Simulation summary

DFT-PBE gives Mn2Ti (P63/mmc) a volume of 12.7 Å³ per atom. In experiments on it, the volume is 13.27 Å³/atom (diffraction).
GW (G0W0@PBEsol) gives CdMgO4Zn2 (Amm2) a computed minimum vertical band gap of 1.613 eV.
HSE06@PBE gives PtRb2S2 (Immm) (under uniaxial strain of -1.2% in the [100] direction) a computed minimum vertical band gap of 2.982 eV.
PBE+D3 gives 6H-zinc(II) sulfide (P63mc configuration 2 prior to optimization) an energy relative to the P63mc (form 1) phase of -0.39 meV/atom.
HSE06@PBE predicts that MoS2Se2W (Pm) (under biaxial strain of -1.5% in the (001) plane, other dimensions fixed) has a computed minimum vertical band gap of 1.520 eV. Measurements on MoS2Se2W (alloy, P63/mmc) find an optical gap of 1.74 eV (nanostructure, UV-Vis absorbance).
PET-OMat-S (machine-learned potential) gives CHf2N4Ti3 (C2/m) (ε_biax = +3% in the (100) plane) a volume of 11.2 Å³ per atom.
DFT-PBE gives nickel dibromide (R-3m) (ε_biax = +1.6% in the (0001) plane) a largest atomic spin magnetic moment of 1.408 μB. Experiment gives unstrained NiBr2 (CdCl2 type, R-3m) an ordered moment of 2 μB (for Ni).
DFT-PBE predicts that AlIn2P3 (P3m1) (ε_biax = -1% in the (11-20) plane) has a volume of 24.1 Å³ per atom.
PBE+D3(BJ) predicts that NbS4W (P-6m2) has a volume of 18.0 Å³ per atom.
DFT-r2SCAN gives NiAs-type NbS (P63/mmc) an a of 3.295 angstrom, a cell parameter along the c axis of 6.626 angstrom, a mass per unit volume of 6.663 g/cm3, a mean NN distance of 2.522 angstrom, a smallest first-neighbour distance of niobium of 2.522 angstrom and a distance from niobium to the furthest atom in its first coordination sphere of 2.522 angstrom. When NbS (P63/mmc) is measured, a = 3.32, c = 6.46 Å (NiAs type, with excess S, X-ray powder diffraction).
DFT-r2SCAN gives cubic cobalt monogermanide a bulk modulus K of 178 GPa.
SevenNet-l3i5 (machine-learned potential) gives AsCuK (P63/mmc) a volume of 25.3 Å³ per atom.
DFT (LDA) predicts that tungsten dioxydifluoride (Pmc21) has a directionally averaged hole effective mass (harmonic mean) of 1.594 mₑ.
DFT-PBEsol gives Ni (Fm-3m) a mean NN distance of 2.448 angstrom, an a of 3.461 angstrom and a mean bond length between the Ni site and its 12 nearest neighbours of 2.448 angstrom. In the lab, it shows a = 3.524 Å (fcc).
DFT-PBEsol gives MnCr2Te4 (C2/m) an enthalpy of formation of -0.13 eV per atom.
DFT-PBEsol gives tetrataenite (FeNi) (pressurized to 1.5 GPa) (remark: without LO-TO splitting) a highest phonon wavenumber at q = 0 (without LO–TO splitting) of 304 cm-1.
DFT-PBEsol gives CdSe5Zn4 (I-4m2) a computed VBM–CBM gap of 0.99 eV. As measured, Cd0.2Zn0.8Se (alloy, zincblende, F-43m) has a band gap of 2.37 eV (film, 300 K, spectroscopic ellipsometry).
DFT (LDA) predicts that epsilon-hafnium(II) hydride (I4/mmm) has a DOS within ~0.2 eV of EF of 0.166 states/eV per atom, an avg. Fermi velocity vF of 5.185 10⁵ m/s, a shear modulus (VRH average) of 36.39 GPa, a Hill-averaged Young's modulus of 101.8 GPa, an elastic stiffness c11 of 272.1 GPa and an elastic stiffness c12 of 117.9 GPa.
MACE-MPA-0 (machine-learned potential) gives indium monoantimonide (F-43m) (at the lattice parameters of GaSb) (remark: without LO-TO splitting) a highest phonon wavenumber at q = 0 (without LO–TO splitting) of 223 cm-1. In experiments on unstrained InSb (F-43m), the highest zone-centre phonon is 184.8 cm⁻¹.
PBE+D3(BJ) gives Bi2InSbTe6 (R3m) (remark: doubtful) a DOS within ~0.2 eV of EF of 0.063 states/eV per atom.
DFT-PBE gives HfSi4Ti3 (Pm) (under uniaxial strain of +1% in the [010] direction) a distance from silicon to the furthest atom in its first coordination sphere of 2.848 angstrom and a mean ε_trans of -0.287 %.
MACE-MPA-0 (machine-learned potential) predicts that yttrium orthoniobate (P21/c) (ε_biax = +1.2% in the (001) plane) has a volume of 13.8 Å³ per atom. Experiment gives unstrained YNbO4 (C2/c) a volume of 12.36 Å³/atom (diffraction).
MACE-MPA-0 (machine-learned potential) predicts that NiCo2Si2 (P3m1) has an elastic stiffness c44 of 53.91 GPa.
PBE+D3(BJ) predicts that S3SeZn4 (P3m1) has an enthalpy of formation of -0.86 eV per atom.